Calculated properties

CHGNet 0.3.0 (machine-learned potential) run on tetragonal Sr3HfVO7 in I4mm (remark: without LO-TO splitting) finished: highest Γ-point phonon frequency = 634 cm^-1
PET-OMat-S (machine-learned potential) run on tetragonal PbSi2C3 in I-4m2 finished: bulk modulus B = 163 GPa
MACE-MPA-0 (machine-learned potential) run on monoclinic Ge2BiSbTe5 in Cm finished: volume = 33.0 Å^3/atom
GGA-PBE run on hexagonal Sc2InGaO6 in P-6m2 finished: electron effective mass = 0.39 mₑ
MACE-MPA-0+D3(BJ) (machine-learned potential) run on monoclinic InAgP2O6 in C2 (remark: without LO-TO splitting) finished: highest Γ-point phonon frequency = 967 cm^-1
r2SCAN meta-GGA run on IrCo2Ni in P4/mmm (remark: not the ground state; doubtful: it includes the strain energy of another functional's geometry) finished: formation energy per atom = 0.08 eV/atom
MACE-MPA-0 (machine-learned potential) run on rhombohedral Zr2V3Ni in R-3m (remark: without LO-TO splitting) finished: highest Γ-point phonon frequency = 190 cm^-1
r²SCAN0 run on trigonal SiGe in P3m1 finished: theoretical minimum direct band gap = 2.567 eV
PET-OMat-S (machine-learned potential) run on tetragonal NbMoRu6 in P4/mmm finished: bulk modulus B = 269 GPa
GGA-PBEsol run on hexagonal ZnS in P63mc, -0.75% uniaxial strain along [0001] finished: volume = 19.2 Å^3/atom; vs measured: unstrained ZnS (16-layer polytype, P63mc): volume = 19.78 Å³/atom (diffraction)
MS2 run on GaB3N3As in Pmm2 (remark: doubtful: it includes the strain energy of another functional's geometry) finished: formation energy per atom = -0.19 eV/atom
DFT-LDA run on tetragonal LaYTi2O6 in P4/mmm finished: electronic DOS in a window of about ±0.2 eV centered on the Fermi energy = 0.369 states/eV per atom